Simulation summary

AlTaN2 (P63mc)
functional: DFT-r2SCAN
calculated smallest direct gap: 1.20 eV

Hf₂CuLiN₂Se₂ (P2/m)
functional: DFT-HSE06
calculated smallest direct gap: 2.27 eV
calculated band gap in the presence of spin-orbit coupling: 1.38 eV
volumetric mass density: 8.40 g/cm3
energy relative to competing phases: 87 meV per atom

KCN (Pmmn)
functional: DFT-HSE06
calculated smallest direct gap: 7.14 eV

CaFe2O4-type Al₂MgO₄
functional: DFT-HSE06
calculated smallest direct gap: 7.14 eV

Cr₄Bi₂O₁₅ (C2)
functional: DFT-HSE06
calculated smallest direct gap: 3.07 eV
calculated band gap in the presence of spin-orbit coupling: 2.97 eV

BaHf3V8O24 (P-1)
functional: DFT-HSE06
calculated smallest direct gap: 2.69 eV
volumetric mass density: 4.62 g/cm3
energy relative to competing phases: 47 meV per atom

AlMg₂SbO₆ (R3)
functional: DFT-HSE06
calculated smallest direct gap: 5.58 eV
calculated band gap in the presence of spin-orbit coupling: 5.48 eV

TiAl₂Li₂Si₃O₁₂ (P1)
functional: DFT-HSE06
calculated smallest direct gap: 4.97 eV

CuAlTe2 (P21/c)
functional: DFT-HSE06
calculated smallest direct gap: 0.94 eV
experiment: CuAlTe2 (I-42d): band gap = 2.06 eV (approximate)

defect pyrochlore TaCsTeO₆ (Imma)
functional: DFT-HSE06
calculated smallest direct gap: 4.63 eV
volumetric mass density: 6.52 g/cm3
energy relative to competing phases: -89 meV per atom

ZrSr₃Si₂O₉ (P-3m1)
functional: DFT-HSE06
calculated smallest direct gap: 5.67 eV

AgGaSi3H2Br2Cl (P-1)
functional: DFT-HSE06
calculated smallest direct gap: 2.90 eV

InSbO₂F₄ (P2₁/c)
functional: DFT-HSE06
calculated smallest direct gap: 3.14 eV
calculated band gap in the presence of spin-orbit coupling: 3.12 eV

ZnCdSeS (Pna2₁)
functional: DFT-HSE06
calculated smallest direct gap: 2.25 eV
calculated band gap in the presence of spin-orbit coupling: 2.18 eV
experiment: Cd0.5Zn0.5S0.5Se0.5 (wurtzite, P63mc): band gap = 2.45 eV (film, 300 K, optical transmission)

CaLiN (Pnma)
functional: DFT-HSE06
calculated smallest direct gap: 2.42 eV

Sc₄C₃ (I-43d)
functional: DFT-r2SCAN
calculated smallest direct gap: 0.58 eV

Mg4Al6O12S (I-43m)
functional: DFT-HSE06
calculated smallest direct gap: 5.52 eV

CuLiO₂ (Pnma)
functional: DFT-HSE06
calculated smallest direct gap: 2.87 eV

SiS₂ (P2₁/c)
functional: DFT-HSE06
calculated smallest direct gap: 4.29 eV

Ta₂HfPtBa₃RbCsO₁₃ (Cmcm)
functional: DFT-HSE06
calculated smallest direct gap: 3.06 eV

Ba₃NaPS₃Br₄ (P6₃)
functional: DFT-HSE06
calculated smallest direct gap: 3.45 eV
calculated band gap in the presence of spin-orbit coupling: 3.23 eV

AgSb2O6 (C2/c)
functional: DFT-HSE06
calculated smallest direct gap: 2.00 eV

BiNaF₆ (R-3)
functional: HSEsol
calculated smallest direct gap: 5.75 eV
calculated band gap in the presence of spin-orbit coupling: 5.78 eV
volumetric mass density: 4.06 g/cm3
energy relative to competing phases: -95 meV per atom

ZnDyAsO (R-3m)
functional: r2SCANh
remark: 4f levels left out
calculated smallest direct gap: 1.55 eV
calculated band gap in the presence of spin-orbit coupling: 1.35 eV

Rb₁₁SbTe₄ (I4/m)
functional: HSE06+D3
calculated smallest direct gap: 1.42 eV
calculated band gap in the presence of spin-orbit coupling: 1.27 eV
volumetric mass density: 3.59 g/cm3
energy relative to competing phases: 19 meV per atom

Mo₂CuRbO₈ (P-3)
functional: DFT-HSE06
calculated smallest direct gap: 2.72 eV

PbCdI4 (P21/c)
functional: DFT-HSE06
calculated smallest direct gap: 3.49 eV

ZnO (R-3)
functional: DFT-HSE06
calculated smallest direct gap: 2.58 eV
volumetric mass density: 4.99 g/cm3
energy relative to competing phases: 97 meV per atom
experiment: ZnO (hexagonal, P63mc): density = 5606 kg/m³ (293 K); ZnO (wurtzite, P63mc): band gap = 3.2 eV

Lu3TaV7SiO24 (P1)
functional: DFT-HSE06
calculated smallest direct gap: 2.59 eV
volumetric mass density: 5.92 g/cm3
energy relative to competing phases: 123 meV per atom

SiC (P-3m1)
functional: DFT-HSE06
calculated smallest direct gap: 2.69 eV
experiment: SiC (cubic, F-43m): smallest direct gap = 6.0 eV (300 K)

AlScN₂ (P3m1)
functional: DFT-HSE06
calculated smallest direct gap: 4.63 eV
volumetric mass density: 3.70 g/cm3
energy relative to competing phases: 217 meV per atom

cubic Fe₂CuO₄ (Fd-3m)
functional: DFT-HSE06
calculated smallest direct gap: 2.01 eV